Simulation summary

[HSE06] Hf2IrAl5 in C2/m: atomic volume = 17.0 A^3/atom
[WC] AuSi in P63/mmc: atomic volume = 18.0 A^3/atom
[PET-OMat-S (machine-learned potential)] rock-salt ZrC in Fm-3m: atomic volume = 13.1 A^3/atom [measured: volume 12.98 Å³/atom (298 K, diffraction)]
[PBEsol] trigonal Ti3AsO2 in P-3m1: atomic volume = 11.6 A^3/atom
[PBEsol+U] delafossite PdCoO2, uniaxial [0001] strain of +2%: atomic volume = 10.2 A^3/atom
[GFN1-xTB (tight binding)] monoclinic InB5P3As3 in Cm (remark: doubtful: it relaxed to a cell whose proportions differ from the given one's by over 8%): atomic volume = 14.8 A^3/atom
[r2SCAN] tetragonal HfZr2Pt4Bi4 in I-42m: atomic volume = 24.6 A^3/atom
[MACE-MPA-0 (machine-learned potential)] trigonal Cd3Be5S4Se4 in P3m1, at a pressure of 16 GPa: atomic volume = 16.6 A^3/atom
[r2SCAN+D3(BJ)] monoclinic BiSbTe3 in C2/m: atomic volume = 33.9 A^3/atom
[PBEsol] rhombohedral Ba3SiN3 in R-3: atomic volume = 21.7 A^3/atom
[r2SCAN] tetragonal CrSi2 in P4/mmm (remark: not the ground state): atomic volume = 13.6 A^3/atom [measured: CrSi2 (P6422): volume 12.02 Å³/atom (diffraction)]
[SevenNet-0 (machine-learned potential)] orthorhombic Ag2HgSnTe4 in Pmm2: atomic volume = 35.2 A^3/atom
[PBEsol] Ba4In in I4/m: atomic volume = 49.2 A^3/atom
[r2SCAN+D3(BJ)] triclinic C4N5S3 in P-1, +1% (100) biaxial strain: atomic volume = 13.7 A^3/atom [measured: unstrained C4N5S3 (P-1): volume 13.91 Å³/atom (293 K, diffraction)]
[r2SCAN] Mo5Ru2 in C2/m: atomic volume = 15.2 A^3/atom
[PET-OMat-S (machine-learned potential)] monoclinic CoPd4In3 in P2/m: atomic volume = 16.8 A^3/atom